| Crystal | Symmetry | Case | Theory | Remark | Result | experimental value |
|---|---|---|---|---|---|---|
| (100) CuAsSe₂ surface | Pna2₁ | 11.4 Å thin film | r2SCAN | doubtful: the cell's symmetry or starting geometry may have kept it from a lower structure | E_vac − E_VBM 4.79 eV | - |
| chalcopyrite silver aluminum diselenide | - | - | HSE06 | - | lattice parameter a 6.012 Å; c-axis length 10.98 Å | a = 5.968, c = 10.77 Å (chalcopyrite, 298 K) |
| LaRu₂Si₂N | I4/mmm | point defect Ge_Si, 10% Ge-doped | r2SCAN+SOC | - | near-Fermi-level density of states (DOS, window half-width ≈ 0.4 eV) 0.335 states/eV per atom | - |
| calcium iridium aluminum silicide Ca₃IrAl₃Si₂ | P6̄2m | - | r2SCAN+rVV10 | - | E_f -0.61 eV per atom | - |
| Zr2InN | P63/mmc | Bi substituting for In, 1 in 8 | LDA | - | near-Fermi-level density of states (DOS, window half-width ≈ 0.4 eV) 0.425 states/eV per atom | - |
| intermetallic Ta₅Ru | C2/m | - | PBEsol | - | E_f -0.19 eV per atom | - |
| magnesium lanthanum tin oxide MgLa₂SnO₆ | R3̄ | (112̄0) surface, 5.7 Å thin film | r2SCAN | - | calculated direct gap Eg,dir 3.315 eV | - |
| calcium yttrium telluride CaY₂Te₃ | - | (010)-oriented film, around 9 angstroms thick, outermost calcium swapped out for lead | LDA | - | near-Fermi-level density of states (DOS, window half-width ≈ 0.2 eV) 0.712 states/eV per atom | - |
| Ti5Nb3C2N6 | Pm | - | PBEsol+DMFT | - | largest paramagnetic-state d-shell local moment at long times 0.079 μB; instantaneous d-shell moment (maximum over sites) 1.642 μB | - |
| Ga5Al3Sb8 | Cm | neutral Sb-on-Ga antisite (site 3 of 5), 48-atom cell | PBEsol | doubtful | total spin moment ms of the cell 0.371 μB; maximum spin magnetic moment on a single atom 0.037 μB | - |
| HfB₁₂ (hafnium dodecaboride) | Fm3̄m | point defect Ga_B, 2.08% Ga-doped | LDA | - | near-Fermi-level density of states (DOS, window half-width ≈ 0.4 eV) 0.117 states/eV per atom | - |
| intermetallic CaMg₄Ag₂ | P4₂/mnm | - | r2SCAN | - | near-Fermi-level density of states (DOS, window half-width ≈ 0.4 eV) 0.396 states/eV per atom | - |
| TaTe₂ (tantalum(IV) telluride) | - | freestanding sheet | HISS | - | calculated E_LUMO − E_HOMO 0.000 eV | - |
| Cs2InCrI2Cl4 | I4/mmm | - | MACE-MPA-0 (machine-learned potential) | doubtful: the cell and its end members may not have kept one structure | mixing energy relative to Cs₂InCrCl₆ and Cs₂InCrI₆ in the Fm3̄m structure 23.63 meV atom⁻¹ | - |
| lanthanum platinum germanide LaPt₂Ge | Pnma | (001) surface, 8.8 Å thin film | r2SCAN | - | near-Fermi-level density of states (DOS, window half-width ≈ 0.2 eV) 0.349 states/eV per atom | - |
| lithium copper tantalum selenide LiCu₂TaSe₄ | P4̄2m | point defect W_Ta, 1 in every 4 substituted | LDA | doubtful: it includes the strain energy of another functional's geometry | substitutional energy 2.38 eV | - |
| beta-B₃Si | - | - | PBEsol | - | E_f -0.04 eV per atom | - |
| U2Ir2Sn | P4/mbm | neutral U vacancy, 30-atom cell | PBEsol | - | near-Fermi-level density of states (DOS, window half-width ≈ 0.4 eV) 2.059 states/eV per atom; spin polarisation near the Fermi level 25.27 %; total spin moment ms of the cell 5.549 μB; maximum spin magnetic moment on a single atom 0.784 μB | - |
| titanium tungsten silicide TiWSi₄ | C2/m | - | PET-OMat-S (machine-learned potential) | - | wavenumber of the lowest-lying optical phonon at the Brillouin zone centre (negative if imaginary) 58.11 1/cm | - |
| intermetallic SrCoGa₅ | P4/mmm | point defect Ge_Ga (12-fold site), 1 in every 20 substituted | PBEsol | - | substitutional energy -0.11 eV | - |
| scheelite lanthanum orthoniobate | - | - | vdW-DF-cx | - | calculated largest gap near EF 4.179 eV; calculated E_LUMO − E_HOMO 4.179 eV | LaNbO4 (monoclinic fergusonite, C2/c): band gap 4.35 eV (powder, UV-vis diffuse reflectance) |
| yttrium nitride Y₅N | R3̄m | point defect C_N, 1 in every 4 substituted | PBEsol | - | substitutional energy 2.50 eV | - |
| Fe4CoAl2 | R-3m | neutral Al-on-Fe antisite (next to 4 Al, 3 Co and 7 Fe), 28-atom cell, from the pure elements | PBEsol | - | E_form 0.03 eV | - |
| scandium bismuth oxide ScBi₃O₆ | P2₁/c | (010) surface, 6.2 Å thin film | HSE06 | - | electron affinity 2.82 eV | - |
| Cu₂ZnSiSSe₃ | P1 | neutral point defect V_Se (site 1 of 2), supercell of 40 atoms | HSE06 | - | calculated E_LUMO − E_HOMO 1.112 eV | - |
| MgZr4Rh5 | P4/mmm | - | r2SCAN+rVV10 | - | V/N 17.0 Å³ per atom | - |
| matlockite-type CaFCl | - | neutral point defect V_Cl, vs. pure elements, 48 atoms/cell | SevenNet-l3i5 (machine-learned potential) | - | E_form 2.92 eV | - |
| zirconium nickel silicide ZrNi₂Si₂ | I4/mmm | - | HSE06 | doubtful: it includes the strain energy of another functional's geometry | E_f -0.88 eV per atom | - |
| lanthanum manganese iridium arsenide La₂MnIr₄As₃ | P4̄m2 | - | r2SCAN | not the ground state | near-Fermi-level density of states (DOS, window half-width ≈ 0.4 eV) 0.460 states/eV per atom; spin polarisation near the Fermi level -15.84 %; maximum spin magnetic moment on a single atom 3.819 μB | - |
| intermetallic Co₅Pt₂Pd | I4/mmm | point defect Ga_Co (next to 8 Co and 4 Pt), 1 in every 20 substituted | r2SCAN+rVV10 | - | near-Fermi-level density of states (DOS, window half-width ≈ 0.4 eV) 0.841 states/eV per atom; spin polarisation near the Fermi level -68.44 %; total spin moment ms of the cell 42.13 μB; maximum spin magnetic moment on a single atom 2.143 μB | - |
| ordered GaAs₀.₁₂₅Sb₀.₈₇₅ | P2 | neutral point defect Sb_Ga (site 2 of 4), vs. pure elements, 32 atoms/cell | PET-OMAD-S+D3(BJ) (machine-learned potential) | - | E_form 1.32 eV | - |
| intermetallic Rb₄AlInGa₄ | Imm2 | - | r2SCAN | - | mixing energy relative to Rb₄Al₅In and Rb₄InGa₅ in the Imm2 structure -12.90 meV atom⁻¹ | - |